Calculated properties

HfCo2Si2 (I4/mmm) by DFT (r2SCAN) -> modulus of rigidity 123 GPa, E-modulus 309 GPa
BaAg3Te3 (Immm, #71) by hybrid DFT (HSE06) -> theoretical E_g 0.00 eV
Ba2NiOsO6 (P-3m1, #164) by DFT (r2SCAN) (remark: the magnetic order is undecided) -> maximum local magnetic moment 1.73 μ_B, saturation magnetization 0.23 T, Fermi-level spin polarization magnitude 100 %, magnetic energy difference ΔE = E_other − E_FM (lowest-energy other order) -5 meV per magnetic atom; vs measured: ordered moment 1.47 μB (for Ni, 5 K, neutron powder diffraction), saturation moment per atom 0.071 μB (powder, 5 K, SQUID isothermal magnetization)
ordered Ga0.875Al0.125Bi (F-43m, #216) by DFT (PBEsol) -> area-weighted mean surface energy from the Wulff construction 0.43 J/m^2, flatness of the minimum-surface-energy crystal shape 1, Wulff shape elongation 1, sphericity Ψ of the equilibrium particle shape 0.94, nanoparticle formation energy (size 5 nm) 0.170 eV per atom